Calculated properties

Crystal & Symmetry & Case & Functional & Remark & Result & experiment \\
\hline
Ni2In-type Mn$_{2}$Sn & - & -0.5% uniaxial strain along [1-100] & GGA-PBE & - & volume 15.9 A^3/atom & unstrained Mn2Sn (P63/mmc): volume = 15.23 Å³/atom (diffraction) \\
O$_{4}$PTi & Cmcm, No. 63 & +1% biaxial strain in the (010) plane, other dimensions held & PET-OMAD-S (machine-learned potential) & - & energy relative to the unstrained structure 2.003 meV atom⁻¹; average in-plane normal stress (+ tensile, − compressive) 2.984 GPa & - \\
In$_{4}$O$_{4}$SSe & Pmmm, No. 47 & -1% biaxial strain in the (001) plane & GGA-PBEsol & - & distance from indium to the furthest atom in its first coordination sphere 2.228 Å; strain along the (001) plane normal 0.839 % & - \\
ordered W$_{0.5}$Mo$_{0.5}$SSe & Pm, No. 6 & -1.5% biaxial strain in the (001) plane & GFN1-xTB (tight binding) & - & m$_{h}$* (harmonic average over directions) 0.740 m_0; energy relative to the unstrained structure 5.120 meV atom⁻¹; average in-plane normal stress (+ tensile, − compressive) -3.086 GPa & - \\
AsB$_{2}$N & Imm2, No. 44 & on the lattice of B2NP & rVV10 & - & average nearest-neighbor distance 1.627 Å; average nearest-neighbor distance at the 3-coordinate As site 1.802 Å & - \\
LaLuAl2O6 & P4/mmm & at 2 GPa & GGA-PBE & - & volume 10.4 A^3/atom & - \\
Mg$_{2}$Pd & Fm-3m, No. 225 & - & rev-vdW-DF2 & - & density of electronic states g(E) within roughly 0.2 eV on either side of the Fermi level 0.323 states/eV per atom; average Fermi velocity 10.10 10⁵ m/s & - \\
AlGa$_{2}$O$_{6}$Sc & R3, No. 146 & - & GGA-PBE & - & isotropic shear modulus μ (Hill approximation) 87.39 GPa; Young's modulus (Voigt–Reuss–Hill average) 227.4 GPa; elastic constant C$_{11}$ 345.1 GPa; elastic constant C$_{12}$ 157.8 GPa; elastic constant C$_{13}$ 106.8 GPa & - \\
defect chalcopyrite CdGa$_{2}$S$_{4}$ & - & - & PET-OMat-S (machine-learned potential) & - & volume 23.6 A^3/atom & volume = 22.37 Å³/atom (diffraction) \\
BaPPd$_{2}$Sb & P4mm, No. 99 & - & PET-MAD-S 1.6 (machine-learned potential) & without LO-TO splitting & highest Γ-point phonon frequency 257 1/cm & - \\
Ba$_{2}$O$_{6}$SnTi & P4/mmm, No. 123 & - & GGA-PBE & - & volume 13.9 A^3/atom & - \\
Cl$_{6}$Cs$_{2}$WZr & P-3m1, No. 164 & - & GGA-PBE & - & volume 29.3 A^3/atom & - \\
Ag$_{2}$I$_{3}$ & R-3c, No. 167 & at 2 GPa & PBE+D3(BJ) & - & density of electronic states g(E) within roughly 0.2 eV on either side of the Fermi level 1.041 states/eV per atom & - \\
C$_{3}$NZr$_{4}$ & R-3m, No. 166 & - & WC & - & density of electronic states g(E) within roughly 0.2 eV on either side of the Fermi level 0.166 states/eV per atom & - \\
MnNb2O6 & P42/mnm & +1.6% uniaxial strain along [110] & GGA-PBEsol & - & maximum spin magnetic moment on a single atom 3.864 Bohr magnetons; energy relative to the unstrained structure 2.544 meV atom⁻¹; longitudinal stress in uniaxial tension (+) or compression (−) 4.521 GPa & - \\
AsClLaRb & R3m, No. 160 & - & PBE+D3(BJ) & - & volume 33.4 A^3/atom & - \\
AsIn$_{3}$P$_{2}$ & Pmm2, No. 25 & +2% biaxial strain in the (001) plane & r²SCAN & - & volume 27.1 A^3/atom & - \\
NaSb & P21/c & - & r2SCAN+rVV10 & - & m$_{h}$* (harmonic average over directions) 0.683 m_0 & - \\
In6AlP4As3 & R3m & - & DFT-LDA & - & volume 25.5 A^3/atom & - \\
Y2GaAlN4 & P2/m & on the lattice of Y2ScAlN4 & GGA-PBEsol & - & average nearest-neighbor distance 2.245 Å; average nearest-neighbor distance at the 6-coordinate Ga site 2.237 Å & - \\
CaP$_{2}$Pd$_{2}$ & I4/mmm, No. 139 & +3% biaxial strain in the (001) plane, other dimensions held & GGA-PBEsol & without LO-TO splitting & highest Γ-point phonon frequency 391 1/cm & - \\
PbSSeZn & P3m1, No. 156 & - & GGA-PBE & - & m$_{h}$* (harmonic average over directions) 0.485 m_0 & - \\
Cr$_{5}$N$_{6}$Ta & P-6m2, No. 187 & - & GGA-PBE & - & cell parameter a 2.746 Å; unit-cell parameter c 15.85 Å; ρ 8.423 g/cm³; average nearest-neighbor distance 2.050 Å; smallest first-neighbour distance of chromium 2.036 Å; distance from chromium to the furthest atom in its first coordination sphere 2.046 Å & - \\
ordered Zn$_{2}$Sn$_{0.5}$Si$_{0.5}$O$_{4}$ & I-4, No. 82 & - & PBE0@PBE & - & calculated E$_{g}$^dir 4.388 eV & - \\